CaGeS2 [R-3m, no. 166] by SevenNet-0 (machine-learned potential) → ΔHf -1.07 eV per atom
19H-carborundum by DFT-PBE (remark: doubtful: it includes the strain energy of another functional's geometry) → ΔHf -0.28 eV per atom; vs expt.: SiC (3C, F-43m): formation enthalpy = -62.7 kJ/mol (298 K)
TiTaMo2 [Fm-3m] by MACE-MPA-0 (machine-learned potential) → ΔHf -0.12 eV per atom
Ga3N2As [Imm2, no. 44] by DFT-PBEsol → ΔHf -0.29 eV per atom
HfGeSi2O8 [C2/m] by DFT-PBE → ΔHf -2.43 eV per atom
NbGaSr2O6 [P4/mmm, no. 123] by SevenNet-l3i5 (machine-learned potential) → ΔHf -2.61 eV per atom
Au10YK [P6/mmm, no. 191] by WC (remark: doubtful: it includes the strain energy of another functional's geometry) → ΔHf -0.25 eV per atom
TiSnSi2O8 [Immm] by SevenNet-0 (machine-learned potential) → ΔHf -2.41 eV per atom
cupric telluride [P63/mmc, no. 194] by revPBE → ΔHf 0.12 eV per atom; vs expt.: CuTe (Pmmn): formation enthalpy = -23.6 kJ/mol (powder, 298 K, emf)
SnLiMg [F-43m, no. 216] by DFT (LDA) → ΔHf -0.16 eV per atom
Cu4Co [R-3m, no. 166] by DFT-r2SCAN → ΔHf 0.05 eV per atom
Pd10LaNa [P6/mmm, no. 191] by DFT-PBEsol → ΔHf -0.25 eV per atom
Pt3TeSe5 [P31m, no. 157] by PET-MAD-S 1.6 (machine-learned potential) (remark: doubtful: it relaxed to a cell whose proportions differ from the given one's by over 8%) → ΔHf -0.46 eV per atom
Ba2SbNbO6 [P4/mmm, no. 123] by DFT-PBE (remark: doubtful: it includes the strain energy of another functional's geometry) → ΔHf -2.38 eV per atom
Fe2K3O4 [Fdd2, no. 43] by PBE+U → ΔHf -1.64 eV per atom
PtTlRbI6 [F-43m, no. 216] by PET-OMat-S (machine-learned potential) → ΔHf -0.72 eV per atom